DFT results

## ordered Ga0.5Al1.5O3 in R3, neutral oxygen monovacancy (site 1 of 2), periodic cell with 40 atoms
PBE0@PBE results
theoretical widest gap near the Fermi level: 5.611 eV
theoretical gap between filled and empty levels: 5.611 eV
experiment: Ga0.5Al1.5O3 (alloy, R-3c): band gap = 7.88 eV (film, XPS energy-loss onset)

## Ga2CoO4 in Fd-3m, neutral interstitial lithium, periodic cell with 28 atoms
DFT (r2SCAN) results
theoretical widest gap near the Fermi level: 0.280 eV
theoretical gap between filled and empty levels: 0.000 eV
experiment: undoped Ga2CoO4 (spinel, Fd-3m): optical gap = 3.55 eV (single crystal, ellipsometry)

## Al2YLaO6 in R32
PBE0 results
theoretical widest gap near the Fermi level: 6.940 eV
theoretical gap between filled and empty levels: 6.940 eV

## KBa4Sb3O in Fmmm
hybrid DFT (HSE06) results
theoretical widest gap near the Fermi level: 1.688 eV
theoretical gap between filled and empty levels: 1.688 eV

## SnGeSi2O8 in Imm2
HSE06@PBE results
theoretical widest gap near the Fermi level: 4.559 eV
theoretical gap between filled and empty levels: 4.559 eV

## ordered AlAs0.5Sb0.5 in P1
B3LYP results
theoretical widest gap near the Fermi level: 1.628 eV
theoretical gap between filled and empty levels: 1.628 eV

## ordered Hf0.5Zr0.5O2 in Pban, bismuth dopant on a zirconium site, on 1 of 4 sublattice sites
HSE06@PBE results
theoretical widest gap near the Fermi level: 4.213 eV
theoretical gap between filled and empty levels: 0.821 eV
net spin moment of the cell: 0.999 μB
largest spin moment on one atom: 0.161 μB

## ordered ZnTe0.5Se0.5 in P-4m2, arsenic dopant on a selenium site, on 1 of 8 sublattice sites
DFT (LDA) results
theoretical widest gap near the Fermi level: 0.832 eV
theoretical gap between filled and empty levels: 0.000 eV
experiment: undoped ZnTe0.5Se0.5 (alloy, F-43m): band gap = 2.12 eV

## AlGaNa2O4 in Pc
HSE06@PBE results
theoretical widest gap near the Fermi level: 5.027 eV
theoretical gap between filled and empty levels: 5.027 eV

## MgZn2O3 in P3m1, neutral O vacancy (next to 4 Zn), under +0.75% of biaxial strain in the (0001) plane ({111} on the underlying cubic axes), 24-atom cell
PBE0@PBE results
theoretical widest gap near the Fermi level: 3.287 eV
theoretical gap between filled and empty levels: 3.287 eV
experiment: MgZn2O3 (alloy, P63mc): band gap = 3.99 eV (film, optical transmission)

## MnK2F4 in I4/mmm
hybrid DFT (HSE06) results
theoretical widest gap near the Fermi level: 4.758 eV
theoretical gap between filled and empty levels: 4.758 eV
largest spin moment on one atom: 4.216 μB
experiment: ordered moment = 4.5 μB (tetragonal, for Mn, neutron diffraction)

## thortveitite (Sc2Si2O7), titanium dopant on a scandium site, on 1 of 10 sublattice sites
hybrid DFT (HSE06) results
remark: doubtful
theoretical widest gap near the Fermi level: 3.337 eV

## Sn4ZnMgO10 in Amm2, gallium dopant on a tin site (site 1 of 2), on 1 of 12 sublattice sites
PBE+D3(BJ) results
theoretical widest gap near the Fermi level: 1.233 eV
theoretical gap between filled and empty levels: 0.000 eV

## Ge3TiO8 in C2/m
PBE0 results
theoretical widest gap near the Fermi level: 4.340 eV
theoretical gap between filled and empty levels: 4.340 eV

## AlGa6InN8 in P-42m, neutral gallium monovacancy (site 1 of 3), periodic cell with 32 atoms
DFT-PBEsol results
theoretical widest gap near the Fermi level: 0.490 eV
theoretical gap between filled and empty levels: 0.000 eV

## ordered Mg0.5Zn0.5O in P-4m2, aluminum dopant on a magnesium site, on 1 of 8 sublattice sites
WC results
theoretical widest gap near the Fermi level: 1.818 eV
theoretical gap between filled and empty levels: 0.000 eV
experiment: Mg0.5Zn0.5O (alloy): band gap = 4.5 eV (film)